Crystal, Symmetry, Case, Functional, Remark, Calculated band gap [eV], experimental value
ordered Ag2Te0.5Se2.5, "I4/m, #87", -, BEEF-vdW, -, 0.00, -
Ge2Si3C2, "R3m, #160", -, N12, -, 0.00, -
titanium chromium nitride (Ti4CrN4), "I4/m, #87", +1.2% (001) biaxial strain, r²SCAN, -, 0.00, -
KNaPH, "P3m1, #156", +1.5% [11-20] uniaxial strain, r2SCAN+D3(BJ), -, 1.49, -
Mg8SSe7, P3m1, "-4.5% biaxial strain in the (0001) plane, other dimensions held", GW (G0W0@PBEsol), -, 4.32, -
intermetallic Fe5Co6Ga, "Cmmm, #65", -, HSE06, -, 0.00, -
barium uranium lead oxide (Ba2UPbO6), "Fm-3m, #225", -, HSE06, -, 2.72, -
vanadium selenide (V3Se), "I-42m, #121", +3% [001] uniaxial strain, HSE06, -, 0.00, -
intermetallic LuNi4Ga2Al, "R-3m, #166", +0.5% (10-10) biaxial strain, GGA-PBEsol, -, 0.00, -
C20H8Cl4N2, "P2_1/c, #14", at 2 GPa, r2SCAN+D3(BJ), -, 0.37, -
lutetium gallium aluminum phosphide (LuGa2Al4P7), "Imm2, #44", -, revTPSS, -, 1.05, -
yttrium manganese zirconium sulfide (Y2MnZrS6), "R3, #146", "spiral magnetic structure, 120° turn angle", HSE06, -, 2.46, -
Cs2CdGeTe4, I-42m, -, rMGGAC, -, 1.62, -
In6S7, P21/m, "+1.6% uniaxial strain along [010], other dimensions held", HSE06, -, 0.88, "unstrained In6S7 (P21/m): band gap 0.64 eV (single crystal, electrical conductivity and Hall coefficient against temperature)"
Sc4NiPt3Cu4Sn4, "P-43m, #215", +3% (001) biaxial strain, WC, -, 0.00, -
HfZrTiNi4As3P, "Pm, #6", -2% (001) biaxial strain, GGA-PBEsol, -, 0.00, -
intermetallic Rh2NiCuAl4, "Amm2, #38", at 5 GPa, GGA-PBEsol, -, 0.00, -
In3GaTe2Se2, "R3m, #160", -2.4% (0001) biaxial strain, rev-vdW-DF2, doubtful: the gap is so narrow that the bands may be crossed or inverted, 0.07, -
intermetallic TiMoCo3Pt3, "P-4m2, #115", -, WC, -, 0.00, -
gallium bromide (GaBr2), "Cm, #8", -, HSE06, -, 3.76, -
intermetallic CuNi2AuIn2, "Cmmm, #65", -3% [001] uniaxial strain, GGA-PBEsol, -, 0.00, -
Te2I, "C2/m, #12", +6.75% [001]/[010] shear strain, vdW-DF-cx, -, 0.35, "unstrained Te2I (phase not stated): band gap 0.69 eV (single crystal, thermal gap from conductivity, electrical conductivity vs temperature)"
intermetallic Ca2Ir2Al7Cd, "P2/m, #10", lattice parameters set to Ba2Ir2Al7Cd values, HSE06, -, 0.00, -
UNi4In, F-43m, -, LDA, -, 0.00, -
Ga2Se2S, Cm, on the lattice of Sb2Se2S, HSE06, "doubtful: a control may not isolate what it is meant to, or may not be quite as described", 1.15, -
β-acetonitrile (C2H3N), Cmc21, at 6 GPa, HSE06+D3, -, 7.13, -
sodium niobium oxide (NaNbO3), "P4mm, #99", +1.8% [001]/[110] shear strain, HSE06, -, 3.31, unstrained NaNbO3 (Pbcm): band gap 3.4 eV (photoconductivity)
ordered Si0.5Sn0.5, "P-3m1, #164", -2% [11-20] uniaxial strain, evGW@r2SCAN, doubtful, 0.58, -
C3I3N3, "R-3c, #167", at 4.5 GPa, r2SCAN+D3(BJ), -, 2.32, -
TaNb2S3Se3, "P3m1, #156", -, HSE06+D3(BJ), -, 0.00, -
intermetallic Ti3Al7, "C2/m, #12", "-3.6% biaxial strain parallel to (001), zero out-of-plane strain", r²SCAN, -, 0.00, -
PbSiGe2, "Pmm2, #25", -, HSE06, -, 0.00, -